Simulation summary

SrCaAl2O5 [Cm, #8] by hybrid DFT (HSE06) => calculated smallest direct gap 4.924 eV, median energy of the optical transitions 11.93 eV
HfPt2S6 [C2/m, #12] by MACE-MPA-0+D3(BJ) (machine-learned potential) => energy of formation -0.80 eV per atom
Cs3NbO4 [Imm2, #44] by DFT (r2SCAN) (remark: doubtful) => hole mass (harmonic mean over directions) 5.060 m_e
Ge2MnSe4 [C2/m], spins up-up-down by hybrid DFT (HSE06) => net moment 0.15 μB per atom
Fe5Ni6Al [Immm, #71], +1.5% uniaxial strain along [001] by BEEF-vdW => density of states within about 0.4 eV of the Fermi level 0.745 states/eV per atom, spin polarisation near the Fermi level -44.13 %, largest spin moment on one atom 2.655 μB
Sc6C [P-31m] by MACE-MPA-0 (machine-learned potential) => elastic constant C44 16.93 GPa, Poisson's ratio (Hill average) 0.276, longitudinal speed of sound in a polycrystal 5.076 km/s, transverse speed of sound in a polycrystal 2.822 km/s, elastic Debye temperature 335.3 K
ZrCrRh2 [Pmmm] by HLE17 => density of states within about 0.4 eV of the Fermi level 0.619 states/eV per atom, largest spin moment on one atom 3.989 μB
Rb3CrTe4 [I-43m] by N12 => energy of formation -0.47 eV per atom
Cu3As [Pm-3n, #223] by DFT (r2SCAN) => volume 13.0 Å³ per atom [experiment: Cu3As (P-3c1): volume 13.48 Å³/atom (diffraction)]
CS2 [Pa-3, #205], at 1.5 GPa by rVV10 => volume 22.8 Å³ per atom
Cd3MgS2Te2 [Pmm2, #25] by hybrid DFT (HSE06) => calculated band gap 1.69 eV
Ag2SiSeTe2 [Cmc21], +1.6% biaxial strain in the (100) plane by PET-OMat-S+D3(BJ) (machine-learned potential) => volume 27.8 Å³ per atom
Be8CoIrAl2 [P-4m2], -1% uniaxial strain along [100] by DFT (r2SCAN) => calculated smallest direct gap 0.676 eV
Mo8Sn [I4/mmm, #139] by DFT (PBEsol) => density of states within about 0.2 eV of the Fermi level 0.893 states/eV per atom
TaRuCoGa [F-43m, #216] by hybrid DFT (HSE06) => density of states within about 0.2 eV of the Fermi level 0.241 states/eV per atom, spin polarisation near the Fermi level 99.90 %, largest spin moment on one atom 1.487 μB
Ti3ZrNb2GeSi2 [Amm2, #38] by DFT (PBEsol) => energy of formation -0.75 eV per atom
La2MnCo3P4 [P-4m2, #115], on the lattice of La2MnIr3P4 by SevenNet-0 (machine-learned potential) => elastic constant C44 24.78 GPa, Poisson's ratio (Hill average) 0.269, longitudinal speed of sound in a polycrystal 3.562 km/s, transverse speed of sound in a polycrystal 2.003 km/s, elastic Debye temperature 256.8 K
CsKPdSi2 [P-6m2] by DFT (PBEsol) (remark: without LO-TO splitting) => top optical phonon 658 cm⁻¹
B7As3Sb4 [R3, #146], -2.4% biaxial strain in the (0001) plane by hybrid DFT (HSE06) => mean electron mass 0.31 electron masses
PtSn4 [Ccce, #68] by hybrid DFT (HSE06) (remark: doubtful: it includes the strain energy of another functional's geometry) => energy of formation -0.30 eV per atom
Co4PdCu [P-6, #174], +1.6% uniaxial strain along [11-20] by DFT (r2SCAN) => density of states within about 0.2 eV of the Fermi level 0.734 states/eV per atom, spin polarisation near the Fermi level -62.35 %, largest spin moment on one atom 1.961 μB
Cd3HgTe4 [Pm-3m, #221] by DFT (LDA) => energy of formation -0.20 eV per atom
TiW2NiSi4 [Pm, #6] by DFT (r2SCAN) => energy of formation -0.19 eV per atom
MgTe [Fm-3m, #225], +1% uniaxial strain along [001], other dimensions held by HSE06+BSE => median energy of the optical transitions 4.237 eV
H8Ni3P2O12 [P21/c, #14] by DFT (PBEsol) => calculated band gap 1.28 eV
HgZnSeTe [P3m1] by DFT (r2SCAN) => lattice constant a 4.329 Å, lattice constant c 14.35 Å, density 6.739 g/cm³, mean distance to the nearest neighbour 2.634 Å
Sb4SSe5 [C2/m, #12], -3.6% biaxial strain in the (001) plane, other dimensions held by hybrid DFT (HSE06) => density of states within about 0.2 eV of the Fermi level 0.080 states/eV per atom
WAlSe4 [Cmmm, #65] by DFT (PBEsol) => lowest optical phonon at the zone centre (negative if imaginary) -97.16 cm⁻¹
LaAuZn2Si [Imm2, #44], +2.4% uniaxial strain along [100] by DFT (PBEsol) => volume 19.1 Å³ per atom
Ca2HfO4 [I4/mmm] by BLYP => volume 14.8 Å³ per atom
FeVO4 [C2/m] by DFT (r2SCAN) (remark: not the ground state) => mean distance from the Fe site to its 6 nearest neighbours 2.005 Å
FePd2Cu [I4/mmm], spins 90° spiral by DFT (LDA) => net moment 0.00 μB per atom